## WS₂ [P6₃/mmc], -3% biaxial strain in the (0001) plane
PBE+D3(BJ) results
remark: without LO-TO splitting
highest phonon wavenumber at q = 0 (without LO–TO splitting): 450 cm^-1
experiment: WS2 (P63/mmc): highest zone-centre phonon 438 cm⁻¹ (at 300 K, by infrared reflectance, on a pressed pellet)

## In2Ga3YN6 [P3m1]
revTPSS results
computed band gap Eg: 0.5 eV

## CdZnO2 [P3m1], -0.75% biaxial strain in the (0001) plane
PW91 results
remark: doubtful: so small a gap may close between the k-points
computed band gap Eg: 0.0 eV

## ordered Mg₀.₅Hg₀.₅Se [P3m1]
r2SCAN+D4 results
elastic constant C33: 81.36 GPa
elastic constant C44: 12.42 GPa
isotropic Poisson ratio (VRH): 0.368
longitudinal sound velocity vl (polycrystalline): 3.505 km/s
transverse sound velocity vt of the polycrystalline aggregate: 1.600 km/s
θD from elastic constants: 177.6 K

## SnSSe, 2D sheet, +0.8% biaxial strain in its plane
r2SCAN+rVV10 results
remark: doubtful: the differences between the cells may be largely numerical noise or rounding
CBM effective mass: 0.34 m0

## LiBiCr4O8 [I-4m2], +2.4% uniaxial strain along [100]
DFT-PBEsol results
remark: doubtful
hole effective mass (harmonic mean over directions): 1.809 m0

## ZrCrN2 [P4/mmm], +0.75% biaxial strain in the (001) plane
PET-OMat-S (machine-learned potential) results
strain-induced change in total energy: 1.678 meV atom⁻¹
average in-plane stress (tensile positive): 3.206 GPa

## Au3Cu3Sn2 [Amm2], +4.5% uniaxial strain along [100], other dimensions held
DFT-PBEsol results
density of states within about 0.2 eV of the Fermi energy: 0.288 states/eV per atom
σ_uniaxial (tensile > 0): 6.320 GPa

## Nb₄CN₃ [P3m1], -0.75% biaxial strain in the (0001) plane
PET-MAD-S 1.6 (machine-learned potential) results
mean atomic volume: 13 Å3/atom

## MnCoSn₂O₆ [R3], -3.6% biaxial strain in the (0001) plane
DFT-PBEsol results
lattice parameter a: 5.094 Å
cell length c: 14.81 Å
mass per unit volume: 6.693 g/cc
mean nearest-neighbour distance: 2.015 Å
smallest first-neighbour distance of oxygen: 1.993 Å
maximum distance from O to its first-shell neighbors: 2.218 Å

## willemite-II Si3N4 [I-43d]
PBE0@PBE results
computed band gap Eg: 6.2 eV
experiment: Si3N4 (amorphous): band gap 5.0 eV (stoichiometric)

## ScAl₂InO₆ [R3]
MACE-MPA-0 (machine-learned potential) results
mean atomic volume: 10 Å3/atom

## ordered Ge₀.₅Si₀.₅O₂ [Cmmm], -1% uniaxial strain along [100]
rigid-ion Morse (force field) results
strain-induced change in total energy: 0.984 meV atom⁻¹
σ_uniaxial (tensile > 0): -3.610 GPa

## Cr₅Tl₂Sn [F222]
DFT-PBE results
net magnetization: 0.0 μB/atom

## rock-salt ZrP, at 2.5 GPa
optB88-vdW results
density of states within about 0.2 eV of the Fermi energy: 0.460 states/eV per atom
average electron speed at the Fermi level: 7.915 10⁵ m/s

## YTaO4 [I-4m2]
DFT (LDA) results
B0: 181 GPa